formula & symmetry & system & expt. & method & volume per atom [Å3/atom] \\
\hline
tetragonal PbSnSeTe & P4/nmm & -0.75% biaxial strain parallel to (001) & - & r2SCAN+rVV10 & 30 \\
trigonal SnPb5Se6 & P-3m1 & +1% biaxial strain parallel to (11-20) & - & GGA-PBEsol & 28 \\
NbGe2 & I4/mmm & - & - & r²SCAN & 16 \\
B3 beryllium sulphide & - & -1% biaxial strain parallel to (001) & - & SevenNet-l3i5 (machine-learned potential) & 14 \\
W5Mo4 & I4/mmm & +3% uniaxial strain along [110] & - & GGA-PBEsol & 16 \\
rhombohedral Mg3Be2Se2Te3 & R3m & -1% biaxial strain parallel to (0001) & - & r2SCAN+rVV10 & 26 \\
KZrS2 & R-3m & - & - & r²SCAN & 23 \\
trigonal ordered In0.75Al0.25As0.5Sb0.5 & P3m1 & - & - & PET-OMAD-S (machine-learned potential) & 30 \\
orthorhombic Pt2Nb3Hf3 & Pmm2 & -3% axial strain in the [010] direction & - & r²SCAN & 18 \\
orthorhombic In3AuSr4 & Pmm2 & - & - & SevenNet-0 (machine-learned potential) & 35 \\
rhombohedral NiH3 & R-3c & - & - & vdW-DF2 & 8 \\
cubic AlRh7 & Fm-3m & -0.75% biaxial strain parallel to (001) & - & r²SCAN & 14 \\
VPt3Se4Te4 & P3m1 & no spin & - & rVV10 & 24 \\
tetragonal CuYSi & P4/nmm & under 3 GPa pressure & CuYSi (P63/mmc) at ambient pressure: volume 18.49 Å³/atom (diffraction) & r²SCAN & 18 \\
Rb2Sn2O3 & R-3m & - & volume 23.07 Å³/atom (diffraction) & optB88-vdW & 24 \\
CsMg3CdSb3 & Pmm2 & - & - & r2SCAN+D3(BJ) & 31 \\
Cu4Cd2SnSiS2Se6 & Cm & - & - & r²SCAN & 23 \\
trigonal Ac2SeTeCl2 & P-3m1 & - & - & HSE & 29 \\
rhombohedral GeAs2Te4 & R-3m & R-3m-type order, 20% pairs of dissimilar atoms & - & rev-vdW-DF2 & 28 \\
cubic Pt3Mo & Pm-3m & +0.75% biaxial strain parallel to (001) & - & MEAM (force field) & 15 \\
monoclinic Zr6CN4O & C2 & -1.5% biaxial strain parallel to (001) & - & GGA-PBEsol & 12 \\
rhombohedral Mg4Ge3Se5Te2 & R3m & - & - & GGA-PBEsol & 22 \\
monoclinic PtIr3Nb4 & P2/m & - & - & SG4 & 16 \\
BaRhO6Br & P312 & - & - & LAK & 15 \\
hexagonal Sn3AuPd5 & P6_3/mcm & - & - & r²SCAN & 17 \\
hexagonal CdHf4C3 & P6_3/mmc & - & - & GGA-PBEsol & 15 \\
Ca3Al3Sn2VO14 & P321 & - & - & GGA-PBEsol & 12 \\
triclinic CaGe2O5 & - & - & volume 11.35 Å³/atom (diffraction) & r²SCAN & 11 \\
cubic silver(I) arsenate (Ag3AsO4) & P-43n & under 8 GPa pressure & Ag3AsO4 (P-43n) at ambient pressure: volume 14.31 Å³/atom (diffraction) & r²SCAN & 13 \\
tetragonal MoTaHf4Zr2Ge4 & I4mm & - & - & r²SCAN & 19 \\
B2 calcium telluride & - & under 0.5 GPa pressure & CaTe (Fm-3m) at ambient pressure: volume 31.93 Å³/atom (diffraction) & LDA & 27 \\
triclinic C9H8INO2S & P-1 & under 6 GPa pressure & C9H8INO2S (P-1) at ambient pressure: volume 12.69 Å³/atom (298 K, diffraction) & r2SCAN+D3(BJ) & 9 \\